Simulation summary

Ge1 Si3 Sn6 (Cm, #8) was studied in DFT-r2SCAN (remark: doubtful), where its density of states within about 0.2 eV of the Fermi level equals 0.032 states/eV per atom.
Experimentally, SrSi2 (I41/amd) has a formation enthalpy of -120.9 kJ/mol (298 K, Knudsen effusion mass spectrometry and weight loss). strontium disilicide (P6/mmm, #191) was studied in DFT-PBEsol, where its formation energy equals -0.38 eV per atom.
Within HSEsol, scandium aluminate (R32, #155) is found to have a computed smallest direct gap of 6.304 eV.
Within DFT-PBE, hexagonal tungsten mononitride (P-6m2, #187) (-0.8% equibiaxial strain in (0001)) is found to have a density of states within about 0.2 eV of the Fermi level of 0.522 states/eV per atom, a mean Fermi velocity of 7.046 10⁵ m/s, an energy relative to the unstrained cell of 3.032 meV/atom and a mean in-plane stress, positive in tension of -5.786 GPa.
When LaScO3 (Pnma) is measured, the band gap is 6.0 eV (onset of optical conductivity). Within DFT-r2SCAN, orthorhombic lanthanum scandate is found to have a computed band gap of 4.56 eV.
Within MACE-MPA-0 (machine-learned potential), CsRbOs4O12 (I-4m2) (-1% biaxial strain in the (001) plane) (remark: doubtful) is found to have an energy relative to the unstrained cell of 1.716 meV/atom and a mean in-plane stress, positive in tension of -1.851 GPa.
Ge1 O4 Si1 (Cmmm, #65) was studied in DFT-HSE06, where its computed band gap equals 4.68 eV.
Within MACE-MPA-0+D3(BJ) (machine-learned potential), MgZnCl4 (magnesium zinc chloride) (C2/m, #12) (+1.6% biaxial strain parallel to (100), zero out-of-plane strain) (remark: without LO-TO splitting) is found to have a highest zone-center phonon of 293 cm⁻¹.
Within DFT-PBE, RbLi6BiO6 (rubidium lithium bismuth oxide) (R-3m, #166) is found to have a volume of 11.2 Å³ per atom.
Measurements on unstrained CdS (greenockite, P63mc) find a band gap of 2.4 eV. Within HSE06@PBE, wurtzite CdS (P63mc) (+1% biaxial strain in the (0001) plane) is found to have a computed band gap of 1.97 eV.
CdPbSe2 (R-3m) was studied in DFT (LDA) (remark: doubtful: the gap is so narrow that the bands may be inverted), where its hole mass (harmonic mean over directions) equals 0.370 m_e.
In the lab, TiO2 (I41/amd) shows an electron mass of 1 m_e (anatase, smallest effective mass, slightly oxygen-deficient). Within GFN1-xTB (tight binding), anatase titania (remark: doubtful) is found to have an electron effective mass of 1.04 electron masses.
Within PBE+D3(BJ), Bi1 Sb1 Se1 Te2 (R3m, #160) (pressurized to 3 GPa) is found to have a lattice constant a of 4.171 Å, a lattice constant c of 28.73 Å, a density of 7.651 g/cm³, a mean distance to the nearest neighbour of 2.984 Å, a shortest distance from Sb to its first shell of neighbours of 2.962 Å and a longest distance from Sb to its first shell of neighbours of 2.962 Å.
Within DFT-PBEsol, In2Ga3As5 (indium gallium arsenide) (R3m, #160) (-0.75% equibiaxial strain in (0001)) is found to have an energy relative to the unstrained cell of 1.171 meV/atom and a mean in-plane stress, positive in tension of -1.017 GPa.
iron phosphorus trisulfide (C2/m, #12) was studied in r2SCAN+rVV10 (remark: not the ground state), where its magnetic moment equals 0.00 μB per atom.
SbVCl4I4 (Pmmm) was studied in PBE+D3(BJ), where its formation energy equals -0.79 eV per atom.